First-principles data

With revPBE, we obtain for cubic Si5C3 in No. 215 an E_form of 0.16 eV atom⁻¹.

With DFT (PBEsol), we obtain for Au_Zn (site 4 of 5) in 15R-ZnS (Au doping level: 20%) (remark: doubtful) a cell spin magnetic moment of 0.143 Bohr magnetons and a maximum atom-resolved spin moment of 0.052 Bohr magnetons.

Calculations on Si_Sn^× in orthorhombic Si3Ge2Sn in No. 44 (30 atoms per supercell, pure elements as reference) with DFT (PBEsol) yield an E_form of -0.36 eV.

With HSE06 hybrid DFT, we obtain for Hg2MgSeTe2 in I-4m2 a theoretical E_g (direct) of 0.756 eV.

With HSE06@PBE, we obtain for fluorite CdF2 (110) in No. 225 (11.2 Å thick layer) a theoretical E_g (direct) of 5.332 eV. In experiments on bulk CdF2 (Fm-3m), the smallest direct gap is 8.7 eV.

With DFT (PBE), we obtain for trigonal Ir2AgMn9N3 in No. 164 (remark: doubtful) an average DOS within approximately ±0.4 eV of the Fermi level of 0.869 states/eV per atom.

Calculations on monoclinic Sn4Cu3Au (010) in No. 12 (8.4 Å thick layer) with WC yield an average DOS within approximately ±0.2 eV of the Fermi level of 0.448 states/eV per atom.

With PBE+D3(BJ), we obtain for Nb_Mo^× in trigonal NbMoS2Se2 in No. 156 (24-atom host supercell) an average displacement of first-nearest-neighbor atoms away from the defect site of 0.029 Å and a displacement d_max of the most displaced host atom of 0.038 Å.